When Mg3Hg2Te5 (R3m) (at 4 GPa) is calculated with HSE06, the calculated minimum direct energy gap is 1.452 eV.

We ran r²SCAN+rVV10 on GaAl3BP5 (R3m) (ε_biax = -2% in the (0001) plane) and found that its calculated minimum direct energy gap is 1.335 eV.

When Ba4BiTe2Br (I4/mmm) is calculated with r2SCAN, the calculated minimum direct energy gap is 0.847 eV.

We ran HSE06 on ordered Sc0.25In0.5Al0.25N (Cmmm) (pressurized to 3 GPa) and found that its calculated minimum direct energy gap is 2.341 eV.

When PdMgF6 (R-3) (using the PdZnF6 cell parameters) is calculated with GW (G0W0@r²SCAN), the calculated minimum direct energy gap is 5.517 eV.

When Cs2AgRhCl6 (P-3m1) ((10-10) plane strained biaxially by +2%, remaining dimensions unchanged) is calculated with HSE06, the calculated minimum direct energy gap is 2.708 eV.

We ran HSE06 on Ga3AsSb2 (P3m1) (pressurized to 6 GPa) (remark: doubtful) and found that its calculated minimum direct energy gap is 0.287 eV.

When 4H-tin(IV) selenide (P63mc) is calculated with r²SCAN+rVV10, the calculated minimum direct energy gap is 0.999 eV. As measured, SnSe2 (CdI2 type, P-3m1) has a smallest direct gap of 1.62 eV (single crystal, 300 K, forbidden direct transitions, optical absorption edge).

We ran CAM-B3LYP on BaCuSb (P-6m2) and found that its calculated minimum direct energy gap is 3.849 eV.

When ordered Mg0.2Zn0.8S0.8Se0.2 (R3m) (using the CdZn4S4Se cell parameters) is calculated with HSE06, the calculated minimum direct energy gap is 2.807 eV.

When beta-beryllium nitride is calculated with HSE06, the calculated minimum direct energy gap is 6.191 eV. In the lab, Be3N2 (Ia-3) shows a band gap of 3.8 eV (film, ellipsometry).

We ran HISS on Pb2SnSSe2 (P-3m1) (ε_biax = -1% in the (10-10) plane) and found that its calculated minimum direct energy gap is 0.432 eV, its E_strained − E_unstrained is 1.709 meV/atom and its average of the two in-plane principal stresses (tension taken as positive) is -1.000 GPa.